crystal  space group  system  theory  remark  result  observed
RhPdCa₂  Fm-3m, No. 225  at the lattice parameters of Ca₂PdAu  LDA  -  density of states within about 0.2 eV of the Fermi level 0.398 states/eV per atom  -
Cr₂Ti₃  R-3m, No. 166  at the lattice parameters of Ti₃Mo₂  GGA-PBEsol  -  lowest optical phonon at the zone centre (negative if imaginary) 106.7 cm⁻¹  -
ordered Mg₀.₈Zn₀.₂S  R3m, No. 160  -  SevenNet-l3i5+D3(BJ) (machine-learned potential)  -  shear modulus (Hill average) 19.90 GPa; Young's modulus (Hill average) 54.02 GPa; elastic constant C11 95.05 GPa; elastic constant C12 49.06 GPa; elastic constant C13 44.42 GPa; elastic constant C33 102.9 GPa  -
NiV  Cmmm, No. 65  at the lattice parameters of VRh  HSE06  -  theoretical band gap 0.0 eV  -
MnP-type nickel monosilicide  Pnma, No. 62  uniaxial [100] strain of +1%  r2SCAN+rVV10  -  volume 12 Å³/atom  unstrained NiSi (Pnma): volume = 12.10 Å³/atom (diffraction)
Al₂NiCo₅  I4/mmm, No. 139  -  GGA-PBEsol  -  net magnetic moment 0.8 μB/atom  -
InMo₃  P4/mmm, No. 123  -  GGA-PBEsol  -  elastic Debye temperature 359.4 K  -
Ni₂PtGe₃  P4/mmm, No. 123  -  HSE06  -  density of states within about 0.2 eV of the Fermi level 0.303 states/eV per atom; elastic constant C11 175.2 GPa; elastic constant C12 129.5 GPa; elastic constant C13 142.3 GPa; elastic constant C33 187.0 GPa; elastic constant C44 -0.03 GPa  -
CsKGe2F6  Pm  -  LDA  -  formation energy -2.6 eV/atom  -
ordered Sc₀.₇₅Ga₀.₂₅N  Cmmm, No. 65  -  r²SCAN  -  density 4.913 g/cm³; mean distance to the nearest neighbour 2.198 Å; lattice constant a 6.233 Å; lattice constant b 8.994 Å; lattice constant c 3.142 Å; mean distance from the Ga site to its 6 nearest neighbours 2.207 Å  -
Ba2GaAl  R3m  -  rVV10+SOC  -  density of states within about 0.2 eV of the Fermi level 0.719 states/eV per atom  -
Sn₂Pb₅S₅Se₂  R3m, No. 160  -  r²SCAN  -  volume 27 Å³/atom  -
SiGe4C  P3m1  +2.25% uniaxial strain along [1-100], other dimensions held  LDA  without LO-TO splitting  highest zone-center phonon frequency 647 cm-1  -
ZrNi₂Ge₂  I4/mmm, No. 139  -  SCAN  -  volume 14 Å³/atom  -
Cs2Sn2BrCl5  Cm  -  r²SCAN  without LO-TO splitting  highest zone-center phonon frequency 273 cm-1  -
Ag₅Ni  Cmmm, No. 65  biaxially strained by +1.5% in the (001) plane  HSE06  -  theoretical band gap 0.0 eV  -
Al₂Ta₂Ti  P4/mbm, No. 127  -  WC  -  theoretical band gap 0.0 eV  -
Al₂Au₃Sc  P4/mmm, No. 123  -  OFR2  -  volume 17 Å³/atom  -
NaCl-type cadmium(II) selenide  -  biaxially strained by +1% in the (001) plane  PET-MAD-S 1.6 (machine-learned potential)  -  volume 23 Å³/atom  unstrained CdSe (P63mc): volume = 28.05 Å³/atom (diffraction)
Ag₂KPTe₄  I-42m, No. 121  -  LDA  -  theoretical smallest direct gap 0.276 eV  -
TiHfSe₂Te₂  P-3m1, No. 164  -  rVV10  -  density of states within about 0.2 eV of the Fermi level 0.518 states/eV per atom; shear modulus (Hill average) 21.38 GPa; Young's modulus (Hill average) 53.10 GPa; elastic constant C11 82.81 GPa; elastic constant C12 17.70 GPa; elastic constant C13 17.13 GPa  -
Pt3Rh  Pm-3m  -  PET-OMat-S (machine-learned potential)  -  volume 15 Å³/atom  -
Ru₄CrTa₃  Im-3m, No. 229  -  PET-OMat-S (machine-learned potential)  -  bulk modulus 226 GPa  -
Y₂MgO₄  Cmcm, No. 63  -  GGA-PBEsol  -  theoretical band gap 3.3 eV  -